First-principles data

Compound; Symmetry; Case; Theory; Remark; Result; expt.
WVN₂; P6₃/mmc, hexagonal; uniaxial strain ∥ [112̄0]: +3.6%; PBE; -; "average DOS within approximately ±0.2 eV of the Fermi level 0.298 states/eV per atom; E_strained − E_unstrained 20.60 meV per atom; applied uniaxial stress (σ > 0 for tension) 18.86 GPa"; -
IrPd₂NiSi₄; Pm, monoclinic; -; PET-OMat-S (machine-learned potential); -; bulk modulus 163 GPa; -
CoF2; P42/mnm; +0.8% biaxial strain in the (001) plane; LDA; -; max. atomic spin moment m_s 2.646 Bohr magnetons; unstrained CoF2 (P42/mnm): ordered moment 2.57 μB (for Co, at a low temperature)
Li₆SiMoO₈; Pm, monoclinic; -; PET-OMAD-S (machine-learned potential); -; bulk modulus 63 GPa; -
CdSnO₃; R32, rhombohedral; -; SevenNet-0 (machine-learned potential); -; bulk modulus 144 GPa; CdSnO3 (phase not stated): bulk modulus 185 GPa
Rb6TlAlO6; Cm; -; PBE; -; calculated minimum vertical band gap 1.367 eV; -
Co₆ZrSiGe₅; P6mm, hexagonal; biaxially strained by +1.5% in the (0001) plane; PBEsol; -; mean atomic volume 12.9 Å³ per atom; -
Hf₂NS; Pmm2, orthorhombic; -; MACE-MPA-0 (machine-learned potential); -; mean atomic volume 14.8 Å³ per atom; -
Ga₃AlAs₂Sb₂; Cm, monoclinic; -; r²SCAN; -; lowest optical phonon frequency at Γ (imaginary shown as negative) 53.52 1/cm; -
Lu4PdGe8; Pmm2; at 5 GPa; LDA; -; calculated bandgap energy 0.00 eV; -
WCr₂B₃; Cmcm, orthorhombic; -; r²SCAN; doubtful: it includes the strain energy of another functional's geometry; formation enthalpy -0.37 eV per atom; -
ordered Zn₀.₅Hg₀.₅S; P4̄m2, tetragonal; -; HSE06; -; calculated bandgap energy 1.64 eV; -